Simulation summary

At the DFT (PBEsol) level, NbW4Mo [C2/m] shows an atomic volume of 15.9 Å^3/atom. According to DFT (r2SCAN), BaO3 [Aea2] has an atomic volume of 16.8 Å^3/atom. According to DFT (LDA), Sc2N [P63mc] has an atomic volume of 15.2 Å^3/atom. According to DFT (LDA), In2AlPSb2 [Cm] has an atomic volume of 28.7 Å^3/atom. At the PET-MAD-S 1.6 (machine-learned potential) level, Al5As4Sb [I-4] (-0.8% uniaxial strain along [001]) shows an atomic volume of 24.1 Å^3/atom. At the rigid-ion Morse (force field) level, Ba3Sn2O7 [Cmmm] shows an atomic volume of 15.0 Å^3/atom. At the PET-MAD-S 1.6 (machine-learned potential) level, Ca3Hf2ZrN6 [C2/m] shows an atomic volume of 13.0 Å^3/atom. At the HSE06+D3(BJ) level, cadmium aluminum sulfide (CdAl2S4) [R-3m] shows an atomic volume of 20.6 Å^3/atom. Experiment gives CdAl2S4 (I-4) a volume of 22.82 Å³/atom (diffraction). According to DFT (r2SCAN), MnPd5 [Cmmm] has an atomic volume of 14.9 Å^3/atom. At the PET-OMat-S (machine-learned potential) level, HfZr2MoN4 [P2/m] shows an atomic volume of 11.5 Å^3/atom. According to r²SCAN+rVV10, YGaAl2 [P4/mmm] has an atomic volume of 18.9 Å^3/atom. According to DFT (PBEsol), cubic CsCdCl3 [Pm-3m] (+1.5% biaxial strain in the (001) plane) has an atomic volume of 28.8 Å^3/atom. When unstrained CsCdCl3 (Pm-3m) is measured, the volume is 28.12 Å³/atom (diffraction). According to DFT (PBEsol), Ag2PbCl4 [C2/m] has an atomic volume of 26.6 Å^3/atom. At the GAM level, HfPd2Zn [P63/mmc] shows an atomic volume of 17.6 Å^3/atom. According to DFT (PBEsol), cinnabar cadmium(II) telluride (+1.2% biaxial strain in the (10-10) plane) has an atomic volume of 30.6 Å^3/atom. Experiment gives unstrained CdTe (F-43m) a volume of 34.01 Å³/atom (diffraction). According to HISS, silver tetrathioarsenate (Ag3AsS4) [I-42m] has an atomic volume of 22.9 Å^3/atom. Experimentally, Ag3AsS4 (Pmn21) has a volume of 22.33 Å³/atom (diffraction). At the r²SCAN+D3(BJ) level, tellurium (Te) [Cmmm] (remark: doubtful: the cell's symmetry or starting geometry may have kept it from a lower structure) shows an atomic volume of 31.7 Å^3/atom. In experiments on Te (P3221), the volume is 33.77 Å³/atom (diffraction). According to DFT (r2SCAN), BeHg3S2Se2 [Fmm2] (-2% biaxial strain in the (001) plane) has an atomic volume of 23.7 Å^3/atom. According to MACE-MPA-0 (machine-learned potential), dilithium peroxide (LiO) [P42/mmc] has an atomic volume of 11.3 Å^3/atom. When LiO (P63/mmc) is measured, the volume is 8.47 Å³/atom (diffraction). According to DFT (PBEsol), Cd2Hg5Te7 [R3m] has an atomic volume of 34.4 Å^3/atom. At the DFT (LDA) level, ordered AlP0.4As0.4Sb0.2 [R3m] (at 3 GPa) shows an atomic volume of 21.8 Å^3/atom. According to DFT (r2SCAN), Ba2AlGa3O8 [P1] has an atomic volume of 15.5 Å^3/atom. According to DFT (PBEsol), In2Ga2NSb3 [P3m1] has an atomic volume of 26.4 Å^3/atom. According to DFT (PBEsol), AgCuZnSiTe4 [I-4] has an atomic volume of 27.5 Å^3/atom.